Computed values

| Crystal | Symmetry | Case | observed | Theory | Remark | Result |
|---|---|---|---|---|---|---|
| PtCu<sub>2</sub> | I4/mmm | (100) face, d<sub>slab</sub> = 4.1 Å | - | PBEsol | - | density of states within about 0.2 eV of the Fermi level 0.747 states/eV per atom |
| HfSnO4 | Cmmm | - | - | HSE06@PBE | - | theoretical band gap 3.91 eV |
| WMoS<sub>3</sub>Se | Pm | nanosheet, 1L nanosheet | - | LDA | doubtful | electron affinity 4.47 eV |
| GeSb<sub>2</sub>SeTe<sub>3</sub> | R3m | - | - | SCAN | doubtful: the gap is so narrow that the bands may be inverted | hole mass (harmonic mean over directions) 0.224 m_e |
| ordered Sc<sub>0.5</sub>In<sub>0.5</sub>N | C2/m | - | - | PBEsol | - | formation energy -0.90 eV per atom |
| InGaZnO<sub>4</sub> | R3m | cadmium substituting for gallium, site fraction 1/4 | - | RPBE | doubtful: it includes the strain energy of another functional's geometry | substitution energy 3.53 eV |
| Si<sub>3</sub>GeSn<sub>2</sub> | I-4m2 | (100) face, hydrogen-terminated film, 6.2 Å thick | - | PBEsol | - | distance between the film's outermost nuclei other than H 4.174 Å; shortest distance between two atoms other than H 2.395 Å |
| orthorhombic PtGe | - | (100) face, d<sub>slab</sub> = 8.6 Å | bulk PtGe (Pnma): band gap = 0 eV (a metal, no gap) | PBEsol | - | theoretical band gap 0.00 eV |
| Al<sub>6</sub>P<sub>2</sub>Sb<sub>3</sub>As | Cm | - | - | PBE | doubtful | hole mass (harmonic mean over directions) 0.334 m_e |
| Li8HfO6 | R-3 | - | - | PBE | - | formation energy -2.27 eV per atom |
| cubic PdSe<sub>2</sub> | - | (001) face, d<sub>slab</sub> = 12.5 Å | PdSe2 (puckered pentagonal layered, Pbca): work function = 4.88 eV (film, 20 layers, Kelvin probe force microscopy) | RPBE | - | work function 4.81 eV |
| Si<sub>3</sub>CO<sub>8</sub> | C2 | aluminum substituting for silicon (site 2 of 2), site fraction 1/12 | - | MACE-MPA-0 (machine-learned potential) | - | substitution energy 0.87 eV |
| Mn<sub>2</sub>ZrSnO<sub>6</sub> | R3 | - | - | rigid-ion Morse (force field) | not the ground state | volume 12.1 Å³ per atom |
| ordered Ge<sub>0.375</sub>Si<sub>0.625</sub> | Amm2 | - | - | r²SCAN | - | lattice constant a 3.905 Å; lattice constant b 7.809 Å; lattice constant c 11.02 Å; density 3.540 g/cm³; mean distance to the nearest neighbour 2.376 Å; mean distance from Ge to its 4 nearest neighbours 2.409 Å |
| LaYNb<sub>2</sub>O<sub>8</sub> | C2 | neutral niobium vacancy defect (site 2 of 2), 24-atom supercell, referenced to the pure elements | - | PBEsol | - | formation energy 12.81 eV |
| ordered WTe<sub>1.5</sub>S<sub>0.5</sub> | Cm | nanosheet, thickness of 2 layers | - | r2SCAN+rVV10 | - | mean distance to the nearest neighbour 2.563 Å; height between the outermost atoms 11.05 Å; mean spacing of the layers 7.197 Å |